DFT results

Pd$_{3}$Na$_{2}$O$_{4}$ (Immm, no. 71) | r2SCAN | volume: 12.2 Å³ per atom
ordered Ba$_{0.75}$Sr$_{0.25}$ (Cmmm, no. 65) | PBEsol | volume: 56.4 Å³ per atom
Ag$_{2}$CaP (Cm, no. 8) | LDA | volume: 20.9 Å³ per atom
CTe$_{2}$ (carbon ditelluride) (Pa$\bar{3}$, no. 205) | PET-OMat-S+D3(BJ) (machine-learned potential) | volume: 33.7 Å³ per atom
LuFBr$_{2}$ (Immm, no. 71) | rVV10 | volume: 27.3 Å³ per atom
HgTlAs3O6 (R3) | PBEsol | volume: 19.5 Å³ per atom
BiAu$_{4}$Ba$_{4}$Sb$_{3}$ (P$\bar{4}$3m, no. 215) | r2SCAN | volume: 32.7 Å³ per atom
Tl$_{3}$Sr$_{2}$BaS$_{3}$Cl$_{3}$ (Cm, no. 8) | LDA | volume: 29.2 Å³ per atom
NiSi (nickel monosilicide) (Fm$\bar{3}$m, no. 225) | LDA | volume: 12.6 Å³ per atom [measured: NiSi (Pnma): volume 12.09 Å³/atom (diffraction)]
AlCa$_{2}$NO$_{2}$ (Cmc2$_{1}$, no. 36) | PBE0 | volume: 14.7 Å³ per atom
Cs2KLaF6 (Fm-3m) | PET-OMat-S (machine-learned potential) | volume: 23.9 Å³ per atom
Al$_{3}$Ag$_{4}$ (Immm, no. 71), (001) biaxial strain, ε = +2% | PBEsol | volume: 16.5 Å³ per atom
KGeH$_{3}$ (germylpotassium) (P2$_{1}$/m, no. 11) | PET-MAD-S 1.6 (machine-learned potential) | volume: 17.4 Å³ per atom
ordered MgSn$_{0.5}$Si$_{0.5}$N$_{2}$ (I$\bar{4}$2m, no. 121), external pressure of 20 GPa | r2SCAN | volume: 10.9 Å³ per atom
In$_{2}$V$_{6}$N (Fm$\bar{3}$m, no. 225) | PBEsol | volume: 13.5 Å³ per atom
NiPtAs2 (P-3m1) | r2SCAN | volume: 15.9 Å³ per atom
V$_{4}$C$_{3}$ (Cmmm, no. 65) | r2SCAN | volume: 9.9 Å³ per atom
Zn$_{2}$CdZr (F$\bar{4}$3m, no. 216) | vdW-DF3-opt1 | volume: 17.5 Å³ per atom
GaAl2As3 (I-4m2), at 3 GPa | r2SCAN | volume: 22.0 Å³ per atom
ordered HgSe$_{0.5}$Te$_{0.5}$ (R3m, no. 160) | PET-OMat-S (machine-learned potential) | volume: 33.9 Å³ per atom
MoV2C2 (R-3m) | PBEsol | volume: 10.5 Å³ per atom
Na2TeO3 (P321) | r2SCAN+D3(BJ) | volume: 15.0 Å³ per atom [measured: Na2TeO3 (P21/c): volume 14.67 Å³/atom (diffraction)]
CuHfSc$_{2}$ (P4/mmm, no. 123) | vdW-DF-cx | volume: 19.4 Å³ per atom
SrH2Se2 (C2/m) | LDA | volume: 22.4 Å³ per atom
ZrTiAs2 (P-3m1) | r2SCAN-L | volume: 19.1 Å³ per atom
TlCs$_{2}$Cl$_{3}$ (Immm, no. 71) | LDA | volume: 35.6 Å³ per atom
ordered WSe$_{0.75}$S$_{0.75}$Te$_{0.5}$ (P1, no. 1) | r2SCAN+D3(BJ) | volume: 20.8 Å³ per atom
MgZn3S2Se2 (R-3m) | HSE06 | volume: 17.9 Å³ per atom
Cu$_{2}$AgRu (Pmm2, no. 25) | mBEEF | volume: 13.5 Å³ per atom
monoclinic tungstia (P2$_{1}$/c, no. 14), external pressure of 5 GPa | HSE06 | volume: 12.4 Å³ per atom [measured: WO3 (P21/c) at ambient pressure: volume 13.24 Å³/atom (diffraction)]
ordered In$_{0.5}$Ga$_{0.5}$SeI (Cm, no. 8), (010) biaxial strain, ε = +1.5% | rVV10 | volume: 34.3 Å³ per atom
CdPbS$_{2}$ (P3m1, no. 156) | rVV10 | volume: 26.3 Å³ per atom